DFT results

ordered AlP0.25As0.75 (space group Amm2, No. 38); r²SCAN+rVV10; atomic volume: 22.1 Å^3/atom
CsCl-type TiRu; PET-MAD-S 1.6 (machine-learned potential); atomic volume: 14.5 Å^3/atom; vs experiment: volume = 14.47 Å³/atom (diffraction)
lithium cobalt vanadium oxide LiCoV3O8 (space group C2/m, No. 12); DFT-r2SCAN; net spin moment: 0.38 Bohr magnetons per atom
gold thallium telluride AuTlTe2 (space group I-4m2, No. 119), under biaxial strain of -0.75% in the (001) plane; MACE-MPA-0 (machine-learned potential); lowest q = 0 optical phonon frequency ν_opt (minus sign if imaginary): 25.99 cm⁻¹
tungsten telluride WTe2, nanosheet; DFT-PBEsol; lowest q = 0 optical phonon frequency ν_opt (minus sign if imaginary): 121.7 cm⁻¹
2H-SnS2; DFT-HSE06; calculated band gap: 2.08 eV; vs experiment: band gap = 2.1 eV (n-type)
lithium niobite (LiNbO2), 3 GPa; DFT-r2SCAN; orientationally averaged effective hole mass (harmonic average): 0.652 m₀
zirconium bromide ZrBr2, nanosheet; DFT (LDA) (remark: doubtful); electron effective mass: 0.52 m₀
Sc4GeTe7 (space group P-3m1, No. 164); r²SCAN+rVV10; atomic volume: 29.6 Å^3/atom
calcium magnesium cadmium chloride CaMgCd2Cl8 (space group P2/m, No. 10), +1.12% [010]/[100] shear strain; PBEsol+D3(BJ) (remark: doubtful); orientationally averaged effective hole mass (harmonic average): 1.557 m₀
rock-salt GaAs; DFT-PBEsol; DOS near E_F (about ±0.2 eV): 0.543 states/eV per atom; Fermi-surface average of v_F: 9.691 10⁵ m/s
Mg2PI (space group R3m, No. 160); vdW-DF-cx; atomic volume: 30.5 Å^3/atom
iridium selenide IrSe2 (space group P-3m1, No. 164); rev-vdW-DF2; formation enthalpy: -0.22 eV atom⁻¹
yttrium indium vanadium oxide Y2InVO7 (space group Cm, No. 8); PET-OMat-S+D3(BJ) (machine-learned potential); lowest q = 0 optical phonon frequency ν_opt (minus sign if imaginary): 86.33 cm⁻¹
iron cobalt nickel boride Fe2CoNiB2 (space group Fmm2, No. 42), under biaxial strain of +2.25% in the (001) plane; WC; DOS near E_F (about ±0.2 eV): 1.046 states/eV per atom; degree of spin polarisation around E_F: -34.62 %; largest atomic spin magnetic moment: 1.567 Bohr magnetons
nickel gallium silicide Ni6GaSi2 (space group P-62m, No. 189); DFT-PBEsol; atomic volume: 10.9 Å^3/atom
Ag; optB88-vdW; elastic stiffness constant C44: 49.35 GPa; vs experiment: C44 = 43.7 GPa (single crystal, 293 K, isothermal)
GeC3O8 (space group C2, No. 5), under biaxial strain of +3% in the (001) plane; DFT-r2SCAN; maximum first-shell bond length around carbon: 1.503 Å; strain along the (001) plane normal: -2.124 %
Ag3Ga intermetallic (space group Pm-3m, No. 221); SevenNet-0 (machine-learned potential); lowest q = 0 optical phonon frequency ν_opt (minus sign if imaginary): 69.82 cm⁻¹
ordered Si0.5Ge0.5 (space group Imm2, No. 44); DFT (LDA); incompressibility: 85 GPa
aluminum nitride AlN, [0001] axis strained uniaxially by -0.5%; DFT-PBE; average high-frequency dielectric constant: 4.468; vs experiment: unstrained AlN (P63mc): electronic permittivity = 4.6
stannite-type Cu2ZnSnSe4, 8 GPa; WC (remark: without LO-TO splitting); highest Γ-point phonon frequency: 279 cm⁻¹; vs experiment: Cu2ZnSnSe4 (I-4) at ambient pressure: highest zone-centre phonon = 236 cm⁻¹ (powder, Raman)
MgAgAs-type HoAuSn; DFT-r2SCAN; DOS near E_F (about ±0.2 eV): 1.937 states/eV per atom; Fermi-surface average of v_F: 1.037 10⁵ m/s; degree of spin polarisation around E_F: -86.87 %; largest atomic spin magnetic moment: 3.579 Bohr magnetons
MoTa2 intermetallic (space group P-3m1, No. 164); DFT-PBEsol; lowest q = 0 optical phonon frequency ν_opt (minus sign if imaginary): 122.7 cm⁻¹